Formula, Symmetry, Case, Method, "Calculated direct gap E_g,dir [eV]", expt.
GeSe2, Fdd2, "(001) biaxial strain, ε = +2.25%", LDA, 1.337, unstrained GeSe2 (P21/c): band gap 2.5 eV (crystalline)
SrHfO3, R3m, -, PBE, 4.111, "SrHfO3 (Pnma): band gap 6.1 eV (film, spectroscopic ellipsometry)"
WMoO6, P4mm, -1.2% biaxial strain in the (001) plane, PBE, 0.172, -
In2GaYN4, I-4, -, HSE06@PBE, 2.196, -
2H-WSe2, -, "(0001) plane strained biaxially by -3.6%, remaining dimensions unchanged", r2SCAN+D3(BJ)-ATM, 1.945, "unstrained WSe2 (2H, P63/mmc): smallest direct gap 1.78 eV (single crystal, 117 K, A exciton series limit, n = 2 to 5, thickness above 200 nm, exciton absorption series)"
ordered In0.75Ga0.25P0.5As0.5, P3m1, -, PBE0, 1.319, -
Cd2HgTe3, P3m1, "+1.5% shear, axes [1-100] and [11-20]", PBE0, 1.361, -
phenacite-type Ge3N4, -, "(0001) biaxial strain, ε = +0.5%", HSE06@PBE, 3.018, -
ordered Hf0.25Zr0.75O2, Pm, "(001) plane strained biaxially by +2.4%, remaining dimensions unchanged", PBEsol, 4.352, -
ordered Hf0.75Zr0.25O2, Amm2, "uniaxially strained by +3% along [001], zero transverse strain", GLLB-SC, 7.738, -
YSc2InN4, P2/m, -, r2SCAN, 1.210, -
GeSi2O6, C222, -1% biaxial strain in the (001) plane, HSE06@PBE, 6.745, -
ordered GaP0.5As0.5, P-4m2, "(100) biaxial strain, ε = +1%", GW (G0W0@PBE), 1.714, "GaP0.5As0.5 (alloy, F-43m): smallest direct gap 2.04 eV (polycrystal, 1e+17 carriers per cm³, 300 K, electroreflectance)"
LaLuO3, P3m1, -, r2SCAN, 4.947, "LaLuO3 (Pnma): optical gap 5.6 eV (at an unstated temperature, on a single crystal)"
wurtzite AlN, P6_3mc, -1% axial strain in the [11-20] direction, HSE06@PBE, 5.467, "unstrained AlN (adamantine, P63mc): band gap 6.2 eV (300 K)"
BaSnHf2O6, P4/mmm, -, PBEsol, 3.143, -
rutile NiF2, -, -, PBE+U, 5.458, band gap 9.0 eV
TiSnS4, P-3m1, -, HSEsol, 1.286, -
CdZn2O3, R3, at 5 GPa, LAK, 0.833, -
ScAlO3, C2/m, -2.25% biaxial strain in the (001) plane, LDA, 3.911, -
NaAuBr2, R-3m, at 2 GPa, AM05, 1.027, -
SnGeSi2O8, C2, +1% uniaxial strain along [100], PBE, 3.316, -
NaCl-type AgI, -, -, HSE06, 3.428, AgI (P63mc): band gap 2.8 eV
CsNiCl3-type CsCdBr3, -, +1% axial strain in the [0001] direction, PBE0, 4.651, unstrained CsCdBr3 (P63/mmc): optical gap 4.1 eV (experimental value quoted from earlier work)